Calculated properties

[HSE06+D3] C₆H₁₈BGaO (P2₁/c), at 0.5 GPa: length of lattice vector a = 10.96 Å, b-axis length = 7.494 Å, unit-cell parameter c = 12.04 Å, calculated density = 1.401 g/cm³, mean nearest-neighbour (NN) spacing = 1.154 Å, minimum first-shell coordination distance d_min of O = 1.448 Å; vs measured: C6H18BGaO (P21/c): a = 11.531, b = 7.647, c = 12.552 Å (single crystal, 190 K, single-crystal X-ray diffraction, on the paper's own axes)
[r2SCAN+rVV10] H4CrO2I2 (Pmna), at 2.5 GPa: length of lattice vector a = 8.362 Å, b-axis length = 4.079 Å, unit-cell parameter c = 7.967 Å, calculated density = 4.178 g/cm³, mean nearest-neighbour (NN) spacing = 1.420 Å, mean distance between the chromium site and the 2 closest atoms = 2.006 Å
[DFT-HSE06] Ba2LaRuO6 (R-3), +3% uniaxial strain along [0001]: length of lattice vector a = 5.997 Å, unit-cell parameter c = 15.08 Å, calculated density = 6.478 g/cm³, mean nearest-neighbour (NN) spacing = 2.156 Å, minimum first-shell coordination distance d_min of Ru = 1.951 Å, first-shell Ru bond distance (max.) = 1.951 Å
[DFT-HSE06] B₇N₃P₃As (Imm2), at 8 GPa: length of lattice vector a = 2.924 Å, b-axis length = 2.931 Å, unit-cell parameter c = 29.00 Å, calculated density = 3.815 g/cm³, mean nearest-neighbour (NN) spacing = 1.762 Å, minimum first-shell coordination distance d_min of P = 1.854 Å
[r2SCAN+rVV10] Ge₂H₁₂B₂N₂ (P2₁/c), at 3 GPa: length of lattice vector a = 4.219 Å, b-axis length = 7.023 Å, unit-cell parameter c = 10.67 Å, calculated density = 2.372 g/cm³, mean nearest-neighbour (NN) spacing = 1.252 Å, minimum first-shell coordination distance d_min of B = 1.210 Å
[r2SCAN+D3(BJ)] bromoform (CHBr3) (P63): length of lattice vector a = 6.292 Å, unit-cell parameter c = 6.950 Å, calculated density = 3.523 g/cm³, mean nearest-neighbour (NN) spacing = 1.594 Å
[r2SCAN+D3(BJ)] Sb₆S₂Se₂Te₅ (C2/m): length of lattice vector a = 21.41 Å, b-axis length = 4.137 Å, unit-cell parameter c = 10.48 Å, calculated density = 5.869 g/cm³, mean nearest-neighbour (NN) spacing = 2.850 Å, lattice angle β of the conventional cell = 104.2 degrees
[DFT-r2SCAN] La₂Y₃LuO₉ (lanthanum yttrium lutetium oxide) (P3m1), -2.4% uniaxial strain along [0001]: length of lattice vector a = 3.765 Å, unit-cell parameter c = 17.34 Å, calculated density = 6.735 g/cm³, mean nearest-neighbour (NN) spacing = 2.315 Å, minimum first-shell coordination distance d_min of O = 2.191 Å, first-shell O bond distance (max.) = 3.139 Å
[DFT-r2SCAN] W-Mn-Fe-Ga compound WMnFeGa (P4₂22), at 5 GPa: length of lattice vector a = 5.817 Å, unit-cell parameter c = 5.804 Å, calculated density = 12.32 g/cm³, mean nearest-neighbour (NN) spacing = 2.507 Å, minimum first-shell coordination distance d_min of Mn = 2.491 Å, first-shell Mn bond distance (max.) = 2.543 Å
[DFT-HSE06] ordered Sn₀.₅Si₂.₅N₄ (F4̄3m): length of lattice vector a = 7.948 Å, calculated density = 4.911 g/cm³, mean nearest-neighbour (NN) spacing = 1.847 Å
[DFT-r2SCAN] NaRuFeP2 (F222), I-4m2 order: length of lattice vector a = 5.517 Å, b-axis length = 5.518 Å, unit-cell parameter c = 9.531 Å, calculated density = 5.536 g/cm³, mean nearest-neighbour (NN) spacing = 2.411 Å
[DFT-r2SCAN] SnSi₂O₆ (C222), at 5 GPa: length of lattice vector a = 5.147 Å, b-axis length = 9.136 Å, unit-cell parameter c = 5.826 Å, calculated density = 3.284 g/cm³, mean nearest-neighbour (NN) spacing = 1.633 Å, mean distance between the tin site and the 4 closest atoms = 1.914 Å
[r2SCAN+rVV10] WZrS₃Se (Pm): length of lattice vector a = 5.991 Å, b-axis length = 3.439 Å, unit-cell parameter c = 6.001 Å, calculated density = 6.046 g/cm³, mean nearest-neighbour (NN) spacing = 2.477 Å, lattice angle β of the conventional cell = 90.26 degrees
[DFT-r2SCAN] Fe-Ni compound Fe₃Ni₅ (P4/mmm): length of lattice vector a = 2.500 Å, unit-cell parameter c = 14.05 Å, calculated density = 8.716 g/cm³, mean nearest-neighbour (NN) spacing = 2.483 Å, minimum first-shell coordination distance d_min of Fe = 2.497 Å, first-shell Fe bond distance (max.) = 2.503 Å
[DFT-PBEsol] AgAuC₄P₄ (P2/c): length of lattice vector a = 6.166 Å, b-axis length = 5.117 Å, unit-cell parameter c = 14.81 Å, calculated density = 3.457 g/cm³, mean nearest-neighbour (NN) spacing = 1.712 Å, lattice angle β of the conventional cell = 101.4 degrees
[DFT-r2SCAN] MgAgGaSe3 (Cm): length of lattice vector a = 13.75 Å, b-axis length = 4.076 Å, unit-cell parameter c = 6.024 Å, calculated density = 4.786 g/cm³, mean nearest-neighbour (NN) spacing = 2.465 Å, lattice angle β of the conventional cell = 115.6 degrees